DFT results

r2SCAN shifted to the HSE06 gap gives Ge3N4 in P31c a refractive index at long wavelengths of 2.09, an electronic permittivity of 4.37, a refractive index at 589 nm of 2.14, a birefringence at long wavelengths of 0.007, a birefringence at 589 nm of 0.008 and a Abbe number of 35. As measured, Ge3N4 (Fd-3m) has a refractive index of 2.4 (Brillouin scattering combined with laser ultrasonics).